First-principles data

* RuNi3GeSi3 (Pm): DFT-PBE D(E) averaged from about 0.2 eV below to about 0.2 eV above E<sub>F</sub> 0.241 states/eV per atom
* Os<sub>2</sub>ReSi<sub>2</sub>Y (No. 65), pressure: 6 GPa: r2SCAN+rVV10 D(E) averaged from about 0.2 eV below to about 0.2 eV above E<sub>F</sub> 0.634 states/eV per atom
* Mg<sub>2</sub>O<sub>3</sub>Zn (No. 164), (0001) biaxial strain, ε<sub>∥</sub> = +2.4%, ε<sub>⊥</sub> = 0: DFT (LDA) mean NN distance 2.117 angstrom, shortest Mg nearest-neighbour distance 2.109 angstrom, distance from Mg to its farthest first-shell neighbor 2.125 angstrom
* MoO<sub>9</sub>W<sub>2</sub> (No. 65), sheared by +1.5% between the [100] and [010] axes: MACE-MPA-0 (machine-learned potential) strain energy per atom 2.391 meV atom⁻¹, stress in shear 3.558 GPa
* BrCl<sub>3</sub>K<sub>4</sub> (No. 166): PBE+D3 K<sub>0</sub> 15 GPa
* HfNa<sub>2</sub>O<sub>4</sub>Sn (No. 8): rev-vdW-DF2 formation enthalpy -2.10 eV atom⁻¹
* AgCr<sub>2</sub>O<sub>6</sub>Y (No. 31): DFT-r2SCAN net spin moment 0.40 μ_B/atom
* FeCo2Ni3 (P2/m), +1% biaxial strain in the (001) plane: DFT (LDA) a-axis lattice constant 4.294 angstrom, unit-cell parameter b 2.433 angstrom, lattice constant c 5.919 angstrom, mass density 9.396 g/cm3, mean NN distance 2.400 angstrom, shortest Co nearest-neighbour distance 2.400 angstrom
* BiCa<sub>6</sub>N<sub>2</sub>Sn (No. 225): AM05 D(E) averaged from about 0.2 eV below to about 0.2 eV above E<sub>F</sub> 0.462 states/eV per atom
* monoclinic hafnium dioxide: MACE-MPA-0+D3(BJ) (machine-learned potential) average volume per atom 11.6 Å3/atom [experiment: volume 11.53 Å³/atom (diffraction)]
* NbS<sub>5</sub>Ta (No. 107), pressure: 1 GPa: DFT-PBEsol a-axis lattice constant 6.427 angstrom, lattice constant c 11.17 angstrom, mass density 3.125 g/cm3, mean NN distance 2.299 angstrom, shortest S nearest-neighbour distance 2.250 angstrom, distance from S to its farthest first-shell neighbor 2.337 angstrom
* α-MoSi2 (I4/mmm), -2% biaxial strain in the (110) plane: DFT-PBE average volume per atom 13.1 Å3/atom [experiment: unstrained MoSi2 (I4/mmm): volume 13.42 Å³/atom (diffraction)]
* NiRu<sub>5</sub> (No. 187): DFT-PBE formation enthalpy 0.05 eV atom⁻¹
* NiSi2 (Fm-3m): GFN1-xTB (tight binding) average volume per atom 15.0 Å3/atom [experiment: volume 13.17 Å³/atom (diffraction)]
* ZrPdTe2S2 (P2/m): PET-OMat-S (machine-learned potential) average volume per atom 24.2 Å3/atom
* hafnium titanate (No. 119), (001)-plane biaxial strain: -0.8%: revPBE average volume per atom 13.2 Å3/atom
* hafnium ditelluride (No. 164), under uniaxial strain of +1.2% in the [0001] direction: rev-vdW-DF2 (remark: without LO-TO splitting) ω<sub>max</sub>(Γ) 172 cm-1
* NaCl-type barium monoxide: DFT-PBEsol one-third of the trace of the high-frequency dielectric tensor 4.300, n<sub>∞</sub> (orientational average) 2.074, refractive index difference n<sub>e</sub> − n<sub>o</sub> 0.000 [experiment: electronic permittivity 3.9 (square of refractive index), refractive index 1.98 (at 589 nm, made by fusion)]
* Ba3HfTi2O9 (Amm2), -1.2% uniaxial strain along [001]: DFT-r2SCAN average volume per atom 13.5 Å3/atom
* ScBi₂AlO₆ (scandium bismuth aluminum oxide) (R3): DFT-PBE (remark: doubtful) harmonic mean of the directional hole effective masses 1.918 mₑ
* LaPbTi (No. 194): MACE-MPA-0 (machine-learned potential) second-order elastic constant C<sub>44</sub> 34.19 GPa, ν<sub>VRH</sub> 0.266, longitudinal sound velocity v<sub>l</sub> (polycrystalline) 3.280 km s⁻¹, transverse elastic wave velocity in the polycrystal 1.851 km s⁻¹, Debye temperature from elastic constants 207.4 K
* Al<sub>4</sub>SSe<sub>2</sub>Te, two-dimensional structure: DFT-PBEsol mean NN distance 2.429 angstrom, thickness t measured between outermost atomic centres 5.163 angstrom, a-axis lattice constant 3.767 angstrom, unit-cell parameter b 6.488 angstrom, mean distance between the aluminum site and the 4 closest atoms 2.498 angstrom
* AsNbO<sub>4</sub> (No. 33), uniaxial strain ∥ [001]: +2.4%, transverse dimensions constant: DFT-PBEsol (remark: doubtful) average electron effective mass 2.60 mₑ
* CN<sub>2</sub>Nb<sub>2</sub>Zr (No. 71): SCAN calculated E<sub>g</sub> 0.00 eV